Simulation summary

* Ga5In5CoLa2 [I-4m2, no. 119]: PET-OMat-S (machine-learned potential) c44 0.83 GPa
* AgLi4F5 [C2/m, no. 12], (001)-plane biaxial strain: -1.5%: PBEsol (remark: doubtful) directional harmonic mean hole mass ⟨1/mh*⟩⁻¹ 2.165 m_e
* tetrataenite (NiFe), -3% [110] uniaxial strain: r2SCAN volume per atom 11 Å³ per atom; vs experimental value: unstrained NiFe (P4/mmm): volume 11.49 Å³/atom (diffraction)
* ordered Mg0.75Cd0.25O [Pm-3m, no. 221]: LDA Poisson's ratio νH in the Hill approximation 0.261, aggregate compressional wave velocity VP 7.645 km/s, isotropic aggregate VS 4.350 km/s, Debye temperature (elastic) 663.3 K
* Fe3Tl2Na4O6 [C2/c, no. 15]: r2SCAN net spin moment 0.0 μB per atom
* Zn3Cd3S5Se [Cm, no. 8], (001)-plane biaxial strain: +1%: PBEsol conduction-band effective mass 0.13 m_e
* Pd3Cd7 [Im-3m]: vdW-DF-C09 (remark: doubtful: it includes the strain energy of another functional's geometry) E_form -0.2 eV atom⁻¹
* Mg2CdZn5O8 [Cm]: LDA directional harmonic mean hole mass ⟨1/mh*⟩⁻¹ 0.784 m_e
* ordered Mg0.5Zn0.5O [P4/mmm, no. 123], +3% (001) biaxial strain, out-of-plane dimension fixed: LDA+U (remark: without LO-TO splitting) highest-frequency Γ mode without LO–TO splitting 507 cm-1
* PbSi3Ge4 [P3m1, no. 156]: LDA (remark: doubtful: it includes the strain energy of another functional's geometry) E_form 0.2 eV atom⁻¹
* RuAgCo [Imm2, no. 44], constrained to the CoAgCu lattice: PBEsol mean NN distance 2.518 angstrom, average of the 12 shortest interatomic distances from the Ru site 2.631 angstrom
* Mo2Hf2CN3 [P-6m2, no. 187]: PET-MAD-S 1.6 (machine-learned potential) bulk modulus B 276 GPa